DFT results

r2SCAN predicts that O2SSc2 (Immm, #71) has a volume per atom of 15.7 Å³/atom. In experiments on O2SSc2 (P63/mmc), the volume is 13.43 Å³/atom (diffraction).

HSE06 gives LaReSi2 (Cmcm, #63) a calculated bandgap energy of 0.00 eV.

HSE06 predicts that Sn6SiS8 (F-43m) has a calculated bandgap energy of 2.45 eV.

r²SCAN+SOC gives HgMoO4 (C2/c, #15) a volume per atom of 13.8 Å³/atom. Measurements on HgMoO4 (C2/c) find a volume of 13.58 Å³/atom (diffraction).